zinc-blende Si0.5Ge0.5 [F-43m, #216], -1% [001] uniaxial strain
functional: GFN1-xTB (tight binding)
remark: doubtful: the gap is so narrow that the bands may be inverted
directional harmonic mean hole mass ⟨1/mh*⟩⁻¹: 0.273 mₑ

chalcopyrite CuInSe2 [I-42d, #122]
functional: DFT-r2SCAN
cell volume per atom: 24.6 Å3/atom
lab value: volume = 24.26 Å³/atom (diffraction)

ZrRu2N [P4/nmm, #129], at the lattice parameters of ZrNb2N
functional: DFT-HSE06
calculated Eg: 0.00 eV

C18H8N4O2 [C2/m, #12], pressurized to 4 GPa
functional: rVV10
cell volume per atom: 8.4 Å3/atom
lab value: C18H8N4O2 (C2/m) at ambient pressure: volume = 10.04 Å³/atom (296 K, diffraction)

Sc3Ga [P6_3/mmc, #194]
functional: rMS-RPBEl
calculated Eg: 0.00 eV

A15 Cr3Ge
functional: AM05
electronic DOS in a window of about ±0.2 eV centered on the Fermi energy: 0.745 states/eV per atom

SiSSe [I-4m2, #119]
functional: r2SCAN+D3(BJ)
E_f: -0.59 eV per atom

CeBiO2Te [P2_1/m, #11]
functional: DFT-PBEsol
mass density: 7.700 g/cm³
mean distance to the closest neighbouring atom: 2.454 angstrom
lattice parameter a: 7.076 angstrom
unit-cell parameter b: 4.072 angstrom
c: 7.975 angstrom
cell angle beta (conventional cell): 107.3 deg

Ba2WCuO6 [I4/mmm, #139], (001) plane strained biaxially by -1%
functional: SevenNet-0 (machine-learned potential)
strain energy Es: 1.893 meV atom⁻¹
direction-averaged in-plane stress σip (positive for tension): -2.212 GPa

defect chalcopyrite HgGa2Se4
functional: PBE0@PBE
calculated direct band gap: 2.409 eV
lab value: smallest direct gap = 1.95 eV (thiogallate, 300 K, optical)

In3Al2As3Sb2 [Imm2, #44]
functional: mBEEF
directional harmonic mean hole mass ⟨1/mh*⟩⁻¹: 0.119 mₑ
optical transition energy (median): 3.910 eV

PdHF6 [C2/m, #12]
functional: rev-vdW-DF2
E_f: -1.19 eV per atom